Simulation summary

1. WS₂ (tungsten sulfide) (P6₃/mmc), sheet, 1L: PBE+D3(BJ) electron affinity 3.7 eV [expt.: WS2 (R3m): electron affinity 3.62 eV (film, 1 layer, inverse photoemission with UPS)]
2. Ge₅Si₂C(112̄0) surface (P3m1), d_slab = 7.5 Å: PBE electron affinity 4.2 eV